Mg2GaSbN4 (Pmn21) / HSE / largest principal value of the lattice thermal conductivity tensor at 300 K (HSE06, phonon BTE): 76.86 W/mK
Sr3ErRhO6 (No. 167) / r2SCAN+rVV10 (remark: 4f moments left out) / total magnetic moment per atom: 0.00 μB/atom
palmierite-type Ba3Nb2O8 (No. 166), compare: mixture / RPBE / volume calculated with the RPBE functional: 18.71 Å^3/atom / RPBE formation energy: -2.794 eV per atom; vs measured: volume 17.29 Å³/atom (diffraction)
AgPN2 (No. 122) / PBEsol, with HSE06's band energies / p-type weighted mobility μp(md*/m0)^(3/2): 160 cm² V⁻¹ s⁻¹ / hole mobility perpendicular to the c axis in a tetragonal, trigonal or hexagonal crystal: 49 cm² V⁻¹ s⁻¹